Computed values

1. Mn1 O4 Rb3 (space group I-42m), P = 1 GPa: mBEEF magnetic moment 0.25 μB/atom
2. F1 O1 Tb1 (space group P4/nmm): GGA-PBEsol magnetic moment 2.00 μB/atom
3. In1 Tm1 Zn1 (space group P6_3/mmc): GGA-PBEsol magnetic moment 0.43 μB/atom
4. Ag2 Mn1 O6 Se1 (space group R3), parallel (FM) spin order: GGA-PBEsol magnetic moment 0.30 μB/atom
5. Mn4Ru8SbAs3 (space group Pm-3m), -1.5% uniaxial strain along [001]: PBEsol+SOC magnetic moment 0.99 μB/atom
6. hexagonal gadolinium oxide (space group P-3m1), +1.8% shear deformation between [11-20] and [1-100]: r2SCAN meta-GGA magnetic moment 2.80 μB/atom
7. CrWMn2Rh12 (space group I4/mmm): r2SCAN meta-GGA magnetic moment 0.55 μB/atom
8. Co2 Hf1 Pt2 Zn2 Zr1 (space group P-4m2), lattice parameters set to HfZrCo2Ni2Zn2 values: HSE06 hybrid DFT magnetic moment 0.25 μB/atom
9. barium hexafluoroiridate(IV) (space group R-3m), uniaxial strain ε = +1.5% along [11-20]: GGA-PBEsol magnetic moment 0.12 μB/atom
10. L12 trinickel aluminide, +1% equibiaxial strain in (001): HSE06 hybrid DFT magnetic moment 0.30 μB/atom [measured: unstrained Ni3Al (Pm-3m): net moment 0.0563 μB/atom (at a low temperature)]
11. Nb2MoReTe8 (space group P3m1): rVV10 (remark: doubtful: the cells may be in different spin or electronic states, so their differences needn't come from the stated change) magnetic moment 0.04 μB/atom
12. Ir2 Mn1 Ta1 (space group P4/mmm), 120° magnetic spiral: BLYP (remark: doubtful) magnetic moment 0.00 μB/atom
13. Fe5Ir4 (space group I4/mmm), +1.2% shear strain between [110] and [001]: GGA-PBEsol (remark: not the ground state) magnetic moment 0.85 μB/atom
14. Cu1 Fe1 Pt6 (space group I4/mmm): GGA-PBEsol magnetic moment 0.00 μB/atom [measured: Cu1 Fe1 Pt6 (alloy, Pm-3m): saturation moment per atom 0.5125 μB (5 K, SQUID magnetization at 5 T)]
15. Ag5 Co6 Nb1 (space group Cmmm): r2SCAN meta-GGA magnetic moment 0.86 μB/atom
16. Ag1 Cr1 F2 Te1 (space group P4/mmm), parallel (FM) spin order: HSE06 hybrid DFT magnetic moment 0.65 μB/atom
17. Fe4 Hf1 Pt1 (space group F-43m), moments aligned ↑↑↓↓: WC magnetic moment 0.00 μB/atom
18. RbCrSe2 (space group R-3m), spins up-down-up-down: HSE06 hybrid DFT magnetic moment 0.00 μB/atom
19. MnFeSe2 (space group P-4m2): r2SCAN+rVV10 magnetic moment 1.02 μB/atom
20. manganese aluminum (space group Pm-3m): HSE06 hybrid DFT magnetic moment 1.84 μB/atom
21. LuCrO4 (space group C2/c), on the lattice of LuMoO4: GGA-PBEsol magnetic moment 0.17 μB/atom
22. Mn1 O2 Pd1 (space group R-3m): AM05 magnetic moment 0.77 μB/atom
23. NbCo6Mo (space group P4/mmm): GGA-PBEsol magnetic moment 0.42 μB/atom
24. Fe5 Ga1 (space group C2/m), FM ordering: GGA-PBEsol magnetic moment 1.84 μB/atom